With r2SCAN+rVV10, we obtain for Pd4SnTe5Se5 (P3m1, No. 156) (-0.75% uniaxial strain parallel to [1-100]) a lattice parameter along the a axis of 3.925 angstrom, a length of lattice vector c of 25.96 angstrom, a volumetric mass density of 7.523 g/cm^3, a mean NN distance of 2.669 angstrom, a shortest bond length from Se to its first coordination sphere of 2.559 angstrom and a longest Se bond length in the first coordination shell of 2.591 angstrom. With DFT-PBEsol, we obtain for platinum palladium nickel silicide (PtPd2NiSi4) (Pm, No. 6) (+1.5% (001) biaxial strain) a mean atomic volume of 14.2 Å³ per atom. Calculations on Al3PAs2 (P3m1) with PET-OMAD-S (machine-learned potential) yield a mean atomic volume of 22.0 Å³ per atom. Calculations on Zn2Mg2Si4P3N5 (P1, No. 1) (+1% uniaxial strain parallel to [100]) with DFT-PBE yield an electron band mass of 0.60 m_0. Calculations on the Li-Zr-Ni-In compound LiZr2NiIn (Cmmm, No. 65) (-1% (001) biaxial strain) with MACE-MPA-0 (machine-learned potential) yield a mean atomic volume of 18.6 Å³ per atom. Calculations on tantalum vanadium oxide (TaVO5) (P21/m, No. 11) with DFT-PBEsol yield a computed band gap of 1.54 eV. As measured, unstrained MnBi2Te4 (R-3m) has an ordered moment of 4.04 μB (for Mn, 10 K, neutron powder diffraction). With DFT (LDA), we obtain for manganese bismuth telluride (MnBi2Te4) (R-3m, No. 166) (-1.5% uniaxial strain parallel to [11-20]) a maximum site-projected spin moment of 4.172 Bohr magnetons, a strain energy per atom of 1.214 meV atom⁻¹ and a uniaxial stress (tension positive) of -0.876 GPa. With DFT (LDA), we obtain for the Ni-Cu-Sn compound Ni3Cu3Sn2 (R3m, No. 160) (under an applied pressure of 3 GPa) a density of states within about 0.2 eV of the Fermi energy of 0.441 states/eV per atom. Calculations on zirconium tin sulfide (ZrSnS4) (P3m1, No. 156) with GW (G0W0 from PBE) yield a computed lowest direct bandgap of 2.541 eV. Calculations on Re2S4Cl5 (P1) with TASK (remark: doubtful) yield an electron band mass of 4.05 m_0. Calculations on SnCa6GeO2 (P4/mmm, No. 123) with DFT (LDA) (remark: doubtful) yield a C44 of 54.78 GPa, a Poisson's ratio (Voigt–Reuss–Hill average) of 0.190, a polycrystalline longitudinal elastic wave velocity vl of 5.950 km/s, a vt (polycrystal) of 3.679 km/s and an elastic-constant Debye temperature TD of 440.8 K. With DFT-PBEsol, we obtain for scandium copper gallium oxide (ScCu2GaO4) (P-3m1, No. 164) a bulk modulus B of 154 GPa. Calculations on lanthanum yttrium aluminum oxide (La2YAl3O9) (Cmmm, No. 65) with DFT-PBEsol yield an electron band mass of 0.50 m_0. Calculations on WVS4 (P-6m2) (on the lattice of WMoS4) with rev-vdW-DF2 yield a computed band gap of 0.00 eV. Calculations on ZrTiO4 (P-4m2) (at 2 GPa) with DFT-PBE yield a mean atomic volume of 10.7 Å³ per atom. Experiment gives unstrained TiO2 (phase not stated) a shear modulus of 112 GPa, a longitudinal speed of sound of 9.15 km/s (298 K) and a transverse speed of sound of 5.13 km/s (298 K). Experiment gives unstrained TiO2 (rutile, P42/mnm) a Poisson's ratio of 0.27 (ceramic, fully dense) and a Debye temperature of 726 K. Experiment gives unstrained TiO2 (tetragonal) a Young's modulus of 283 GPa. Calculations on titanium dioxide (TiO2) (Pbcn, No. 60) (cell parameters taken from GeO2) with rigid-ion Morse (force field) yield a Hill-averaged shear modulus GH of 158.2 GPa, a polycrystalline Young's modulus (Hill) of 413.3 GPa, a Poisson's ratio (Voigt–Reuss–Hill average) of 0.306, a polycrystalline longitudinal elastic wave velocity vl of 10.95 km/s, a vt (polycrystal) of 5.784 km/s and an elastic-constant Debye temperature TD of 913.7 K. With PET-OMat-S (machine-learned potential), we obtain for the Al-Cu compound AlCu (R-3m, No. 166) (+2.4% uniaxial strain parallel to [0001]) a softest optical mode frequency at q = 0 (negative if unstable) of 139.7 cm⁻¹. With DFT-PBE, we obtain for the Ru-Co compound Ru4Co (R-3m, No. 166) (+1.2% (0001) biaxial strain) a mean atomic volume of 13.6 Å³ per atom. With WC, we obtain for the Pt-Pd-Ni compound PtPdNi2 (C2/m, No. 12) a computed band gap of 0.00 eV. Calculations on SnSi3CGe3 (R3m) with PET-OMat-S (machine-learned potential) yield a mean atomic volume of 20.1 Å³ per atom. Calculations on Ti4Al2CN (P-3m1) with DFT-PBEsol yield a ΔHf of -1.03 eV per atom. With DFT-PBEsol, we obtain for the Ni-Cu compound Ni3Cu4 (C2/m, No. 12) (+0.5% uniaxial strain parallel to [010]) a lattice parameter along the a axis of 8.250 angstrom, a cell parameter along the b axis of 2.501 angstrom, a length of lattice vector c of 7.463 angstrom, a volumetric mass density of 9.325 g/cm^3, a mean NN distance of 2.463 angstrom and a shortest bond length from Ni to its first coordination sphere of 2.439 angstrom. With DFT-HSE06, we obtain for ZnIn2SiO6 (I4/m) a computed lowest direct bandgap of 2.389 eV. Calculations on the Ru-Co compound Ru2Co (Fmmm, No. 69) with optB86b-vdW yield a net magnetization of 0.85 Bohr magnetons per atom.